{"formula": "RuGa2", "sg": "Fddd", "case": "at 9 GPa", "xc": "DFT-LDA", "cell volume per atom [Å³/atom]": 13.1}
{"formula": "YSc5N4", "sg": "C2/m", "xc": "PET-OMat-S (machine-learned potential)", "cell volume per atom [Å³/atom]": 15.0}
{"formula": "La6MnZnN2", "sg": "I4/mmm", "case": "(110) in-plane biaxial strain of -2.4%", "xc": "DFT (PBEsol)", "cell volume per atom [Å³/atom]": 22.5}
{"formula": "Nb2ZnC", "sg": "P63/mmc", "case": "(10-10) in-plane biaxial strain of +1%", "xc": "DFT (r2SCAN)", "cell volume per atom [Å³/atom]": 14.7}
{"formula": "SrTiF5", "sg": "C2/c", "case": "at 3 GPa", "xc": "DFT (PBEsol)", "cell volume per atom [Å³/atom]": 15.0}
{"formula": "BaO", "sg": "P63/mmc", "xc": "HISS+SOC", "cell volume per atom [Å³/atom]": 24.5}
{"formula": "ZnPd2In", "sg": "P4/mmm", "xc": "SevenNet-0 (machine-learned potential)", "cell volume per atom [Å³/atom]": 16.3}
{"formula": "Pb4PtS4Se", "sg": "R-3m", "xc": "OFR2", "cell volume per atom [Å³/atom]": 23.8}
{"formula": "InGa3Sb4", "sg": "I-42m", "xc": "DFT-LDA", "cell volume per atom [Å³/atom]": 29.5}
{"formula": "BaAlSnH", "sg": "P3m1", "xc": "DFT-LDA", "cell volume per atom [Å³/atom]": 22.8}
{"formula": "Zr5MoN6", "sg": "P-3m1", "xc": "DFT-LDA", "cell volume per atom [Å³/atom]": 11.3}
{"formula": "ordered LiIn0.5Ga0.5Te2", "sg": "I-4", "case": "at 8 GPa", "xc": "DFT (PBEsol)", "cell volume per atom [Å³/atom]": 25.5}
{"formula": "Ta3Co3Rh2", "sg": "Amm2", "xc": "TM", "cell volume per atom [Å³/atom]": 13.8}
{"formula": "Cu2SiS3", "sg": "Cmc21", "case": "uniaxial [100] strain of -2%", "xc": "hybrid DFT (HSE06)", "cell volume per atom [Å³/atom]": 17.7}
{"formula": "ordered Mg0.25Cd0.75O", "sg": "I4/mmm", "xc": "DFT (r2SCAN)", "cell volume per atom [Å³/atom]": 12.4}
{"formula": "RhSn2", "sg": "I4/mcm", "case": "(110) in-plane biaxial strain of +1%", "measured": "unstrained RhSn2 (I4/mcm): volume 19.37 Å³/atom (diffraction)", "xc": "MACE-MPA-0 (machine-learned potential)", "cell volume per atom [Å³/atom]": 20.4}